First-principles data

rhombohedral GdFe<sub>3</sub>(BO<sub>3</sub>)<sub>4</sub> in R32, rhombohedral by r2SCAN+U, Reuss's bound, as under hydrostatic pressure → bulk modulus 172 GPa
hexagonal Pt<sub>2</sub>B (platinum boride) in P6<sub>3</sub>/mmc, hexagonal by revPBE+D3 → volume 12.4 Å³ per atom
half-Heusler MnNiSb by r2SCAN+D3 → formation energy -0.39 eV per atom
tetragonal Rh<sub>2</sub>VSn intermetallic in I4/mmm, tetragonal by r2SCAN+D4 → spin moment of V 1.77 μB
Mo5Ge3 in P63/mcm by r2SCAN+rVV10 → formation energy -0.02 eV per atom
trigonal Ba<sub>3</sub>Bi<sub>2</sub>TeO<sub>9</sub> in P-3c1, trigonal by r2SCANh → lattice constant a 6.197 Å, lattice constant c 14.780 Å; vs experiment: a = 6.183, c = 14.864 Å (diffraction)
cubic Laves phase YIr<sub>2</sub> by rev-vdW-DF2 → lattice constant a 7.542 Å; vs experiment: a = 7.526 Å (MgCu2 type (C15))
monoclinic Ca<sub>2</sub>AlTaO<sub>6</sub> (calcium aluminum tantalum oxide) in P2<sub>1</sub>/c, monoclinic by revPBE+D3 → static dielectric constant 21.6; vs experiment: Ca(Al0.5Ta0.5)O3 (alloy, perovskite, P21/c): static permittivity 20 (ceramic, microwave frequency)